Crystal & Space group & Case & observed & Functional & Remark & Result \\
\hline
Nb3V3Ru2 & R3m & - & - & vdW-DF-cx & - & DOS within ~0.2 eV of E$_{F}$ 0.656 states/eV per atom \\
monoclinic BiSbTe$_{4}$ & C2/m & - & - & r2SCAN & - & ΔH$_{f}$ -0.1 eV/atom \\
tetragonal PtNi$_{2}$ & I4/mmm & -1.6% uniaxial strain along [110] & - & PBE & - & DOS within ~0.2 eV of E$_{F}$ 1.583 states/eV per atom; Fermi-surface average of v$_{F}$ 2.847 10⁵ m/s; spin polarization near the Fermi level -70.83 %; maximum atom-resolved spin moment 0.708 μB; strain energy E$_{s}$ 1.825 meV atom⁻¹; σ (uniaxial, tension positive) -2.730 GPa \\
orthorhombic NaYIr$_{5}$Cu$_{5}$ & Cmm2 & on the lattice of NaYIr5Au5 & - & PBEsol & - & nearest-neighbor distance averaged over all atoms 2.662 Å; average distance from the Cu site to its first coordination shell 2.837 Å \\
monoclinic PdNiGeSi & Pm & +0.8% uniaxial strain along [100] & - & r2SCAN & - & volume per atom 14 A^3/atom \\
monoclinic Sn$_{3}$CdS$_{4}$ & C2/m & - & - & rev-vdW-DF2 & - & average distance from the S site to its first coordination shell 2.780 Å \\
trigonal SnTiS$_{4}$ & P$\bar{3}$m1 & - & - & PBE+D3(BJ) & - & volume per atom 20 A^3/atom \\
orthorhombic Te & Cmmm & - & Te (P3221): volume 33.77 Å³/atom (diffraction) & LDA & - & volume per atom 31 A^3/atom \\
cubic Li$_{2}$La & Fd$\bar{3}$m & - & - & PBEsol & - & DOS within ~0.2 eV of E$_{F}$ 1.383 states/eV per atom \\
KBiTi2O6 & Fm-3m & on the lattice of KBiHf2O6 & - & r2SCAN & - & electron band mass 0.32 m_e \\
monoclinic Co$_{2}$GeSi & P2$_{1}$ & -1.2% uniaxial strain along [001] & - & optB88-vdW & - & calculated band gap 0.0 eV \\
trigonal Pt$_{2}$S$_{2}$SeTe & P3m1 & - & - & SevenNet-l3i5 (machine-learned potential) & doubtful: it includes the strain energy of another functional's geometry & ΔH$_{f}$ 0.0 eV/atom \\
monoclinic YScSi$_{2}$O$_{7}$ & C2 & - & - & PBE & doubtful: it includes the strain energy of another functional's geometry & ΔH$_{f}$ -3.2 eV/atom \\
rock-salt SnSe & Fm$\bar{3}$m & - & volume 27.27 Å³/atom (diffraction) & PBEsol & - & volume per atom 26 A^3/atom \\
Sn$_{3}$V$_{2}$O$_{8}$ & - & atomically thin sheet, +1.2% biaxial strain in its plane & - & HSEsol & - & calculated minimum direct energy gap 3.147 eV \\
cubic NiFe & Pm$\bar{3}$m & - & - & MACE-MPA-0 (machine-learned potential) & - & ΔH$_{f}$ 0.1 eV/atom \\
HfZrSi2O8 & C222 & - & - & r2SCAN & - & calculated band gap 4.1 eV \\
tetragonal Mg$_{6}$CdZnO$_{8}$ & P4/mmm & -2% uniaxial strain along [001] & - & PBEsol & - & strain energy E$_{s}$ 3.089 meV atom⁻¹; σ (uniaxial, tension positive) -4.905 GPa \\
tetragonal Y$_{2}$O$_{3}$ & P$\bar{4}$2$_{1}$c & - & - & r2SCAN & doubtful & m$_{h}$* (harmonic average over directions) 3.774 m_e \\
In3AlSb2As2 & C2 & - & - & PET-OMAD-S (machine-learned potential) & - & Voigt–Reuss–Hill shear modulus 23.51 GPa; VRH Young's modulus 60.92 GPa; ν$_{H}$ 0.296; Vickers hardness (empirical model) 3.549 GPa; v$_{L}$ (polycrystal) 3.897 km s⁻¹; polycrystalline shear wave velocity 2.099 km s⁻¹ \\
orthorhombic WMoCSi & Pmm2 & +1% biaxial strain in the (100) plane, other dimensions held & - & LDA & - & DOS within ~0.2 eV of E$_{F}$ 0.483 states/eV per atom; Fermi-surface average of v$_{F}$ 3.885 10⁵ m/s; strain energy E$_{s}$ 3.522 meV atom⁻¹; mean in-plane stress σ$_{∥}$ (positive = tensile) 5.074 GPa \\
Al2PAs & R-3m & - & - & GFN1-xTB (tight binding) & - & elastic stiffness constant C$_{44}$ 54.06 GPa; ν$_{H}$ 0.312; v$_{L}$ (polycrystal) 5.932 km s⁻¹; polycrystalline shear wave velocity 3.101 km s⁻¹; θ$_{D}$ from the mean sound velocity 403.5 K \\
As$_{4}$P$_{3}$Br$_{3}$ & - & atomically thin sheet & - & HSE06@PBE & - & calculated band gap 1.5 eV \\
tetragonal Ba$_{4}$BiSb & I4mm & - & - & r2SCAN & - & DOS within ~0.2 eV of E$_{F}$ 0.456 states/eV per atom \\
ilmenite-type MnSnO3 & R-3 & at 6 GPa & - & PBEsol & - & calculated band gap 0.0 eV \\
rhombohedral InScZnO$_{4}$ & R3m & +1% uniaxial strain along [11-20] & - & LDA & - & average transverse strain -0.378 % \\
trigonal GeSi$_{5}$C$_{6}$ & P31m & +1% biaxial strain in the (10-10) plane & - & GW (G₀W₀@PBE) & - & calculated minimum direct energy gap 3.088 eV \\
tetragonal PbTi$_{2}$SnO$_{6}$ & P4/mmm & - & - & r2SCAN & - & m$_{h}$* (harmonic average over directions) 0.427 m_e \\
tetragonal NaGa$_{4}$ & I4/mmm & - & - & PBE & - & bulk resistivity × MFP, c direction 46.68 10⁻¹⁶ Ω m² \\
tetragonal Ta$_{3}$GeO$_{8}$ & I$\bar{4}$2m & - & - & PBEsol & - & density ρ 9.380 g cm⁻³; nearest-neighbor distance averaged over all atoms 1.970 Å; lattice constant a 5.002 Å; c lattice constant 10.52 Å; average distance from the Ta site to its first coordination shell 2.108 Å \\
rock-salt ZrN & Fm$\bar{3}$m & -0.75% uniaxial strain along [001] & - & optB88-vdW & - & DOS within ~0.2 eV of E$_{F}$ 0.336 states/eV per atom; Fermi-surface average of v$_{F}$ 10.12 10⁵ m/s; strain energy E$_{s}$ 1.071 meV atom⁻¹; σ (uniaxial, tension positive) -3.884 GPa \\
CsCl-type AgLa & - & +2% biaxial strain in the (001) plane & - & PBEsol & without LO-TO splitting & top zone-centre optical mode 104 cm⁻¹ \\